Computed values

| Formula | Symmetry | System | Functional | Theoretical band-gap energy [eV] | expt. |
|---|---|---|---|---|---|
| ordered Sn$_{0.2}$Si$_{0.3}$Ge$_{0.5}$ | C2 | - | DFT (PBEsol) | 0.36 | - |
| Bi$_{2}$S$_{3}$Sb$_{2}$Te$_{3}$ | Cm | - | PBE+D3(BJ) | 0.31 | - |
| GaInN$_{4}$ScY | P2/m | - | GW (G₀W₀@PBE) | 2.58 | - |
| ordered BaTe$_{0.25}$Se$_{0.75}$ | Pm$\bar{3}$m | - | DFT (PBEsol) | 1.65 | - |
| Pb$_{2}$Se$_{3}$Sn | I4/mmm | (100) face, 6.4 Å film | r²SCAN+rVV10 | 0.00 | Pb2Se3Sn (alloy, Fm-3m): band gap 0.1 eV (film, doped, 2 K, infrared Landau-level magneto-spectroscopy) |
| TiSiO4 | Cmmm | (010) surface, 12.5 Å film | DFT-LDA | 1.04 | - |
| IOY | P4/nmm | - | HSE03 | 4.22 | - |
| Ge$_{2}$PbSn | R3m | - | DFT (PBE) | 0.00 | - |